Na5AlO4 (Pmmn)
functional: GGA-PBE
V/N: 14 Å³ per atom
expt.: Na5AlO4 (Pbca): volume 13.29 Å³/atom (diffraction)